Calculated properties

r²SCAN run on YbGaSn (space group P63/mmc) finished: electrical resistivity at 300 K = 34 μΩ-cm
r2SCAN, from the Fermi surface run on CaCuO3 (space group Pm-3m) finished: average unscreened plasma frequency = 5.01 eV
r²SCAN run on monoclinic Sr2ZnWN4 (space group P2_1/m, #11) finished: V/N = 15 A^3/atom
HSE run on monoclinic fergusonite LuNbO4 finished: calculated min. direct gap = 5.32 eV
phonons alone in r2SCAN, at 300 K run on orthorhombic Ca2Pd2Au (space group Immm, #71) finished: electron mean free path λ at 300 K (r2SCAN) = 19.0 nm
r²SCAN run on hexagonal NaLiO (space group P6_3/mmc, #194) finished: heat of formation = -1.6 eV per atom
r2SCAN+rVV10 run on Tl3OBr (space group Pmma) finished: net magnetic moment μ = 0.0 μ_B/atom
r2SCAN, of the electrons alone, at long wavelengths run on orthorhombic ZnGa4P4S (space group Imm2, #44) finished: index of refraction = 2.920, birefringence Δn = 0.020
r2SCAN+rVV10 run on hexagonal NaBaP (space group P-62m, #189) finished: density = 3.77 g/cm3, E_compound − E_competing phases = -75 meV/atom, cohesion energy = 3.29 eV per atom
r²SCAN run on tetragonal Mg6SbPN2 (space group I-42m, #121) finished: high-frequency dielectric constant = 8.87, frequency of the softest optical mode at the Brillouin-zone center = 29 cm^-1, highest phonon frequency at Γ with the non-analytical term correction = 583 cm^-1, mean infrared-active phonon frequency = 41 cm^-1
r2SCAN+rVV10 run on rhombohedral NdOBr (space group R-3m, #166) finished: V/N = 23 A^3/atom; vs measured: NdOBr (P4/nmm): volume = 20.49 Å³/atom (diffraction)
HSE run on Cs2Zn10P3I13 (space group Cm) finished: calculated min. direct gap = 3.22 eV
PBEsol with the coupling to phonons run on sudburyite (PdSb) finished: Sommerfeld coefficient = 3.09 mJ/(mol K²)
r²SCAN run on orthorhombic LaTiO3F (space group Pnma, #62) finished: ω_max(Γ) without LO-TO splitting = 868 cm^-1, dS/dΩ of the strongest Raman line within 120–400 cm⁻¹ = 136.5 10⁻⁹ per cm and steradian, Raman efficiency summed over all non-longitudinal modes between 120 and 400 cm⁻¹ = 722.8 10⁻⁹ per cm and steradian, fraction of the full spectrum's integrated Raman intensity due to the strongest line from 120 to 400 cm⁻¹ = 10 %
GGA-PBE run on orthorhombic LiCuHfSe3 (space group Cmc2_1, #36) finished: heat of formation = -1.0 eV per atom
r²SCAN run on tetragonal Hg2GeS4 (space group I-42m, #121) finished: heat of formation = -0.3 eV per atom
r2SCAN+rVV10 run on chalcopyrite CdSnAs2 finished: density = 5.66 g/cm3, E_compound − E_competing phases = -52 meV/atom, cohesion energy = 2.91 eV per atom, total DOS at the Fermi energy = 0.00 per eV per atom; vs measured: density = 5.716 g/cm³ (chalcopyrite, 298 K, X-ray)
r²SCAN run on cubic ThHg3 (space group Fm-3m, #225) finished: heat of formation = -0.3 eV per atom
r2SCAN+rVV10 run on Mg3SnI6Cl2 (space group P-3m1) finished: calculated EP at the smallest direct gap = 2.04 eV
r²SCAN run on rhombohedral PbInSe2 (space group R-3m, #166) finished: net magnetic moment μ = 0.0 μ_B/atom
HSE run on KMgRhF6 (space group F-43m) finished: calculated min. direct gap = 4.07 eV
r2SCAN+rVV10 run on monoclinic BaLa2Te4 (space group P2/m, #10) finished: net magnetic moment μ = 0.0 μ_B/atom
r²SCAN run on orthorhombic SrPtCd2 (space group Cmcm, #63) finished: solar absorptivity of a planar surface = 38 %, LSPR quality factor −ε′/ε″ (λ = 532 nm) = 0.55, R(532 nm) = 58 %, visible light transmittance of a film 10 nm thick = 33 %, polarization contrast in reflectance at 532 nm = 15 points
r²SCAN run on KNaAu2H6 (space group P4/nmm) finished: heat of formation = -0.2 eV per atom